PBE gives ordered SrZr0.5Ti0.5O3 (I4/m) (remark: without LO-TO splitting) a highest-frequency Γ mode without LO–TO splitting of 782 cm-1.
LDA gives La2Nb2O9 (C2/m) (remark: doubtful: it includes the strain energy of another functional's geometry) a heat of formation of -3.1 eV atom⁻¹.
PBE+D3(BJ) gives TaSnTe4 (P2/m) a heat of formation of -0.2 eV atom⁻¹.
LDA (VWN) predicts that a 2D form of chromium(III) chloride (CrCl3) (+3% in-plane biaxial strain) has a largest local spin magnetic moment μ_spin of 2.728 μ_B.
SevenNet-l3i5 (machine-learned potential) gives niccolite (nickel arsenide) (initial structure: P63/mmc) an atomic volume of 14 A^3/atom. When NiAs (P63/mmc) is measured, the volume is 14.07 Å³/atom (diffraction).
PBEsol predicts that ordered Zr0.25Ti0.75O2 (Pm) has an atomic volume of 18 A^3/atom.
PBEsol gives a 2D form of CoNiO4 a work function Φ of 7.6 eV.
PET-OMat-S (machine-learned potential) gives YSn2Pb (P4/mmm) an atomic volume of 27 A^3/atom.
rev-vdW-DF2 gives NiBNP (P-6m2) (+2.4% biaxial strain in the (0001) plane, other dimensions held) (remark: doubtful) a mean Fermi velocity ⟨vF⟩ of 2.747 10⁵ m/s.
PBE gives perovskite potassium magnesium fluoride (Pm-3m) a calculated bandgap of 7.3 eV.
PBE gives ordered Cd0.5Zn0.5Se0.75Te0.25 (Pmm2) an atomic volume of 28 A^3/atom.
PBE gives LaFeNi8Ge4 (Fmm2) an atomic volume of 13 A^3/atom.